Computed values

| Crystal | Symmetry | Method | V/N [Å^3/atom] | experiment |
|---|---|---|---|---|
| CsCl-type cesium iodide | Pm-3m | MS2 | 49 | volume = 47.62 Å³/atom (diffraction) |
| AlBN2 | P3m1 | GGA-PBE | 8 | - |
| GaSc2YN4 | I4/mmm | PET-OMAD-S (machine-learned potential) | 12 | - |
| Al4Sb3As | P-43m | r²SCAN+D3(BJ) | 27 | - |
| AgCrS2 (silver chromium disulfide) | R3m | GGA-PBEsol | 17 | volume = 17.93 Å³/atom (4 K, diffraction) |
| PtHfS2Te2 | Pm | rev-vdW-DF2 | 24 | - |
| Si2GeO6 | C2 | DFT-LDA | 12 | - |
| Al5GaP2As4 | Cm | GGA-PBE | 23 | - |
| GaAl3Te4 | I-42m | GGA-PBEsol | 26 | - |
| AlInN2 | P3m1 | PET-OMat-S (machine-learned potential) | 13 | - |
| Mg3CaF8 | Pm-3m | AM05 | 11 | - |
| IrMn3 | P63/mmc | PET-OMAD-S (machine-learned potential) | 11 | - |
| Ca3ZnO4 | P-43m | r²SCAN | 16 | - |
| CsK2Na | P4/mmm | MACE-MPA-0 (machine-learned potential) | 74 | - |
| Pb2Cs2Br5Cl | I4/mmm | MACE-MPA-0+D3(BJ) (machine-learned potential) | 41 | - |
| YRh5 | P6/mmm | rSCAN | 17 | volume = 16.38 Å³/atom (diffraction) |
| Nb2As3P | C2/m | MACE-MPA-0 (machine-learned potential) | 18 | - |
| HfSi2N4 | Pm | GGA-PBE | 13 | - |
| CoNiSi4 | I41/amd | DFT-LDA | 12 | - |
| SnSiO4 | C2221 | r²SCAN | 16 | - |
| PdTa2S6 | C2/m | PBE+D3(BJ) | 19 | volume = 19.25 Å³/atom (diffraction) |
| orthorhombic platinum silicide | - | GGA-PBE | 15 | volume = 14.95 Å³/atom (diffraction) |
| SnZnBr6 | R3 | PBE+D3(BJ) | 29 | - |
| NaLiAl2Si4O12 | C2 | SevenNet-0 (machine-learned potential) | 10 | - |
| W2CrMoO12 | P4 | DFT-LDA | 12 | - |
| BaSrLaRuO6 | R3 | optB88-vdW | 16 | - |
| ZrSiC2 | R3m | SevenNet-0 (machine-learned potential) | 13 | - |
| Fe4Mn3Pt | P4/mmm | PET-OMat-S (machine-learned potential) | 12 | - |
| PtSeTe | P3m1 | GGA-PBE | 23 | - |
| GaSb (gallium antimonide) | - | PET-MAD-S 1.6 (machine-learned potential) | 29 | - |
| Sb4S3Te3 | Cm | PBE+D3(BJ) | 27 | - |
| Pt3TeSSe4 | Cm | PBE+D3(BJ) | 20 | - |